Crystal	Space group	observed	Functional	Remark	Result
cubic Cr6 Pt1 W1	Pm-3, No. 200	-	r2SCAN	-	maximum local magnetic moment 2.35 μ_B; μ0M 0.00 T; absolute spin polarisation at the Fermi level 0.0 %; energy gain of the FM state over the most stable alternative spin configuration -151 meV per magnetic atom
monoclinic FeMoO4·H2O	C2/c, No. 15	-	r2SCAN+U	-	maximum local magnetic moment 3.40 μ_B; μ0M 0.00 T; energy gain of the FM state over the most stable alternative spin configuration -6 meV per magnetic atom
cubic Mn3 O4 V1	Pm-3m, No. 221	-	r2SCAN+U	-	maximum local magnetic moment 4.23 μ_B; μ0M 0.00 T; energy gain of the FM state over the most stable alternative spin configuration -114 meV per magnetic atom
monoclinic Bi1 Mn1 O3	C2/c, No. 15	saturation moment per atom = 0.784 μB (monoclinic distorted perovskite, magnetization); Bi1 Mn1 O3 (monoclinic perovskite, C2): ordered moment = 3.2 μB (for Mn, 20 K, neutron powder diffraction)	HSE06	-	maximum local magnetic moment 4.12 μ_B; μ0M 0.76 T; energy gain of the FM state over the most stable alternative spin configuration 19 meV per magnetic atom
trigonal Cr2 Mn1 O8	P-3, No. 147	-	r2SCAN+rVV10	the magnetic order is undecided	maximum local magnetic moment 2.39 μ_B; μ0M 0.25 T; energy gain of the FM state over the most stable alternative spin configuration -0.2 meV per magnetic atom
WMoCl6	P-31m	-	r2SCAN+U+rVV10	-	maximum local magnetic moment 2.07 μ_B; μ0M 0.00 T; energy gain of the FM state over the most stable alternative spin configuration -189.1 meV per magnetic atom
monoclinic Cs3 Ni1 O6	C2, No. 5	-	r2SCAN+U	the magnetic order is undecided	maximum local magnetic moment 0.80 μ_B; μ0M 0.14 T; energy gain of the FM state over the most stable alternative spin configuration 1 meV per magnetic atom
tetragonal Cs2 I4 Mn1	I-42m, No. 121	-	r2SCAN+rVV10	the magnetic order is undecided	maximum local magnetic moment 4.45 μ_B; μ0M 0.18 T; energy gain of the FM state over the most stable alternative spin configuration 0.0 meV per magnetic atom
Sr2CrNbO6	I4/m	-	r2SCAN	-	maximum local magnetic moment 2.32 μ_B; μ0M 0.00 T; energy gain of the FM state over the most stable alternative spin configuration -36 meV per magnetic atom
trigonal Gd2 Ge1 I2	P-3m1, No. 164	-	r2SCAN+rVV10	-	maximum local magnetic moment 7.06 μ_B; μ0M 0.00 T; energy gain of the FM state over the most stable alternative spin configuration -14 meV per magnetic atom
perovskite CaTcO3	-	-	PBE	-	maximum local magnetic moment 1.33 μ_B; μ0M 0.00 T; energy gain of the FM state over the most stable alternative spin configuration -245 meV per magnetic atom
monoclinic Fe1 O6 P2	C2/c, No. 15	-	r2SCAN+U	-	maximum local magnetic moment 3.48 μ_B; μ0M 0.00 T; energy gain of the FM state over the most stable alternative spin configuration -2 meV per magnetic atom
monoclinic Ag3 Cu3 Mn2 O10	C2/m, No. 12	-	r2SCAN+U	-	maximum local magnetic moment 2.68 μ_B; μ0M 0.00 T; energy gain of the FM state over the most stable alternative spin configuration -50 meV per magnetic atom
trigonal Mn1 O1	P321, No. 150	Mn1 O1 (rock-salt, Fm-3m): ordered moment = 4.7 μB (for Mn)	r2SCAN+U	-	maximum local magnetic moment 4.25 μ_B; μ0M 0.00 T; energy gain of the FM state over the most stable alternative spin configuration -214 meV per magnetic atom
triclinic F18 Sr3 Ti4	P-1, No. 2	-	r2SCAN	the magnetic order is undecided	maximum local magnetic moment 0.71 μ_B; μ0M 0.13 T
Bi2CuTiO6	P21/c	-	r2SCAN+U	-	maximum local magnetic moment 0.56 μ_B; μ0M 0.00 T; energy gain of the FM state over the most stable alternative spin configuration -119 meV per magnetic atom
cubic Al1 Fe7	Im-3m, No. 229	-	r2SCAN	-	maximum local magnetic moment 2.75 μ_B; μ0M 2.19 T; absolute spin polarisation at the Fermi level 18 %
tetragonal Al1 Cr2 Cu1 Te4	I-4, No. 82	-	r2SCAN+rVV10	-	maximum local magnetic moment 3.73 μ_B; μ0M 0.41 T; absolute spin polarisation at the Fermi level 100 %; energy gain of the FM state over the most stable alternative spin configuration 55.9 meV per magnetic atom
rhombohedral F6 Ru1 Tl1	R-3, No. 148	-	r2SCAN+rVV10	-	maximum local magnetic moment 1.61 μ_B; μ0M 0.00 T; energy gain of the FM state over the most stable alternative spin configuration -3 meV per magnetic atom
Ni2TiS3	P-3m1	-	r2SCAN+rVV10	the magnetic order is undecided	maximum local magnetic moment 0.26 μ_B; μ0M 0.00 T; absolute spin polarisation at the Fermi level 0.0 %; energy gain of the FM state over the most stable alternative spin configuration -2 meV per magnetic atom
LiV2SiO6	C2	-	r2SCAN+U	-	maximum local magnetic moment 1.44 μ_B; μ0M 0.00 T; energy gain of the FM state over the most stable alternative spin configuration -29.2 meV per magnetic atom
monoclinic Ca1 Co1 F4	C2/c, No. 15	-	r2SCAN+U	-	maximum local magnetic moment 2.60 μ_B; μ0M 0.00 T; energy gain of the FM state over the most stable alternative spin configuration -2 meV per magnetic atom
orthorhombic Ir1 Np1 Os1	Imma, No. 74	-	PBE	-	maximum local magnetic moment 3.30 μ_B; μ0M 0.70 T; absolute spin polarisation at the Fermi level 73 %; energy gain of the FM state over the most stable alternative spin configuration 38 meV per magnetic atom
orthorhombic Mn1 S4 Sn3	Pmn2_1, No. 31	-	r2SCAN	-	maximum local magnetic moment 4.01 μ_B; μ0M 0.00 T; energy gain of the FM state over the most stable alternative spin configuration -369.1 meV per magnetic atom